## GaAgBr2I2 (P1, No. 1)
r²SCAN results
lattice constant a: 6.329 Å
lattice constant b: 6.364 Å
lattice constant c: 7.040 Å

## Pb6SbSnS8 (P1, No. 1), middle dopant–dopant configuration
GGA-PBEsol results
lattice constant a: 8.303 Å
lattice constant b: 8.300 Å
lattice constant c: 11.72 Å
shortest distance between the two Sb atoms: 5.868 Å

## Zn2Ca2Sr (P4/mbm, No. 127), cadmium replacing calcium (Cd_Ca), dopant: Cd, 12.5%
r²SCAN results
lattice constant a: 8.001 Å
lattice constant c: 4.716 Å
mean distance from the doped site to its 11 nearest neighbours: 3.359 Å
change in volume per atom: -1.539 %

## WV2O6 (P42/mnm)
GGA-PBEsol results
lattice constant a: 4.634 Å
lattice constant c: 8.581 Å
density: 6.880 g/cm³
mean distance to the nearest neighbour: 1.940 Å
shortest distance between two atoms: 1.939 Å
lab value: a = 4.621, c = 8.886 Å (trirutile), density = 6560 kg/m³

## orthorhombic silver aluminum oxide, boron replacing aluminum (B_Al), 1 of 8 replaced
r²SCAN results
lattice constant a: 5.317 Å
lattice constant b: 6.932 Å
lattice constant c: 5.325 Å
mean distance from the doped site to its 4 nearest neighbours: 1.494 Å
change in volume per atom: -3.632 %

## AuNa3K2O4 (C2/m, No. 12)
r²SCAN results
lattice constant a: 5.763 Å
lattice constant b: 10.56 Å
lattice constant c: 5.893 Å

## Ca2BiI (R-3m)
r²SCAN results
lattice constant a: 4.690 Å
lattice constant c: 22.71 Å

## Zn4AuCa5 (P4/mmm, No. 123)
r²SCAN results
lattice constant a: 3.628 Å
lattice constant c: 18.42 Å
density: 4.513 g/cm³
mean distance to the nearest neighbour: 3.140 Å
shortest distance between two atoms: 3.121 Å

## In5Ag4Au3 (Cm, No. 8), cadmium replacing indium (Cd_In) (next to 4 Ag, 2 Au and 3 In), 1 of 15 replaced
r²SCAN results
lattice constant a: 9.530 Å
lattice constant b: 5.692 Å
lattice constant c: 9.509 Å
mean distance from the doped site to its 9 nearest neighbours: 2.997 Å
change in volume per atom: -0.544 %

## AlFe2LaO6 (Imm2, No. 44)
r²SCAN results
lattice constant a: 5.664 Å
lattice constant b: 7.493 Å
lattice constant c: 5.180 Å
density: 5.643 g/cm³
mean distance to the nearest neighbour: 1.942 Å
shortest distance between two atoms: 1.847 Å

## MgFeCr4O8 (Imm2)
GGA-PBEsol results
lattice constant a: 5.898 Å
lattice constant b: 5.920 Å
lattice constant c: 8.120 Å

## AgMo4Nb2Ti (C2/m, No. 12)
r²SCAN results
lattice constant a: 7.841 Å
lattice constant b: 4.528 Å
lattice constant c: 7.827 Å
density: 9.197 g/cm³
mean distance to the nearest neighbour: 2.723 Å
mean distance from Ag to its 8 nearest neighbours: 2.793 Å

## GaZnAg (P3m1, No. 156)
GGA-PBEsol results
lattice constant a: 2.904 Å
lattice constant c: 6.537 Å
density: 8.454 g/cm³
mean distance to the nearest neighbour: 2.725 Å
mean distance from Ga to its 12 nearest neighbours: 2.834 Å

## Mg3CdZn4S8 (Cm), Cu substituting for Mg (site 2 of 3), 1 in 6
r²SCAN results
lattice constant a: 26.48 Å
lattice constant b: 3.888 Å
lattice constant c: 6.782 Å
mean distance from the doped site to its 4 nearest neighbours: 2.326 Å
change in volume per atom: -1.446 %

## titanium triselenide (TiSe3) (P2_1/m, No. 11)
HSE06+D3 results
lattice constant a: 5.272 Å
lattice constant b: 3.530 Å
lattice constant c: 9.379 Å
density: 5.468 g/cm³
mean distance to the nearest neighbour: 2.437 Å
mean distance from Ti to its 8 nearest neighbours: 2.649 Å

## AlCuCo (F-43m, No. 216), cadmium replacing copper (Cd_Cu), 1 of 16 replaced
r²SCAN results
lattice constant a: 5.626 Å
mean distance from the doped site to its 8 nearest neighbours: 2.664 Å
change in volume per atom: 8.194 %

## CrTi3C2N2 (P4mm)
r²SCAN results
lattice constant a: 3.011 Å
lattice constant c: 8.504 Å

## Sn3PdBa (I4mm, No. 107)
r²SCAN results
lattice constant a: 4.926 Å
lattice constant c: 11.25 Å
lab value: a = 4.879 Å (X-ray powder diffraction)

## Zn3HgCd3Te7 (R3m, No. 160), aluminum replacing zinc (Al_Zn) (site 1 of 3), 1 of 9 replaced
r²SCAN results
lattice constant a: 4.526 Å
lattice constant c: 77.51 Å
mean distance from the doped site to its 4 nearest neighbours: 2.724 Å
change in volume per atom: 0.974 %

## Pt7Cu (Fm-3m), Sn substituting for Cu, 1 in 4
r²SCAN results
lattice constant a: 7.843 Å
mean distance from the doped site to its 12 nearest neighbours: 2.814 Å
change in volume per atom: 1.454 %

## Cd2GeAs4 (Pnma, No. 62)
r²SCAN results
lattice constant a: 7.294 Å
lattice constant b: 7.478 Å
lattice constant c: 12.73 Å
lab value: a = 7.182, b = 7.42, c = 12.671 Å (diffraction, on the paper's own axes)

## Rh2CaSrGe2 (P4mm, No. 99), lead replacing germanium (Pb_Ge) (site 2 of 2), dopant: Pb, 12.5%
r²SCAN results
lattice constant a: 4.252 Å
lattice constant c: 7.349 Å
mean distance from the doped site to its 4 nearest neighbours: 2.758 Å
change in volume per atom: 1.664 %

## Ga2YSb (P4/mmm, No. 123), tin replacing antimony (Sn_Sb), 1 of 8 replaced
r²SCAN results
lattice constant a: 4.506 Å
lattice constant c: 4.314 Å
mean distance from the doped site to its 12 nearest neighbours: 3.112 Å
change in volume per atom: -0.224 %

## MoW4Ta (P-3m1, No. 164)
r²SCAN results
lattice constant a: 4.508 Å
lattice constant c: 5.494 Å

## ordered GaTe0.375S0.625 (P1, No. 1), bromine replacing sulfur (Br_S) (site 4 of 5), 1 of 10 replaced
rVV10 results
lattice constant a: 3.898 Å
lattice constant b: 6.743 Å
lattice constant c: 16.61 Å
mean distance from the doped site to its 3 nearest neighbours: 2.723 Å
change in volume per atom: 1.891 %

## RuSc2LiO6 (P2_1/c, No. 14)
r²SCAN results
remark: not the ground state
lattice constant a: 5.019 Å
lattice constant b: 5.319 Å
lattice constant c: 9.053 Å

## In2RuMg (Cmcm, No. 63)
r²SCAN results
lattice constant a: 3.449 Å
lattice constant b: 10.47 Å
lattice constant c: 8.685 Å
density: 7.516 g/cm³
mean distance to the nearest neighbour: 2.726 Å
shortest distance between two atoms: 2.712 Å

## Ni3Co5Si4 (Pm, No. 6), antimony replacing silicon (Sb_Si) (site 4 of 4), 1 of 8 replaced
r²SCAN results
lattice constant a: 4.930 Å
lattice constant b: 3.710 Å
lattice constant c: 7.089 Å
mean distance from the doped site to its 10 nearest neighbours: 2.502 Å
change in volume per atom: 3.866 %

## PdPtS4 (C2/m, No. 12), phosphorus replacing sulfur (P_S) (next to 2 Pd and 1 Pt), 1 of 24 replaced
r2SCAN+D3(BJ) results
lattice constant a: 10.95 Å
lattice constant b: 3.529 Å
lattice constant c: 6.106 Å
mean distance from the doped site to its 3 nearest neighbours: 2.349 Å
change in volume per atom: -1.140 %

## CrB-type yttrium monosilicide, hafnium replacing yttrium (Hf_Y), 1 of 16 replaced
r²SCAN results
lattice constant a: 4.251 Å
lattice constant b: 10.51 Å
lattice constant c: 3.830 Å
mean distance from the doped site to its 7 nearest neighbours: 2.918 Å
change in volume per atom: -1.594 %

## Zn5CuAg4 (P4/mmm, No. 123)
r²SCAN results
lattice constant a: 2.988 Å
lattice constant c: 16.68 Å
density: 9.165 g/cm³
mean distance to the nearest neighbour: 2.673 Å
shortest distance between two atoms: 2.537 Å

## B2 AlPd, tin replacing palladium (Sn_Pd), dopant: Sn, 3.12%
r²SCAN results
lattice constant a: 3.064 Å
mean distance from the doped site to its 8 nearest neighbours: 2.790 Å
change in volume per atom: 1.144 %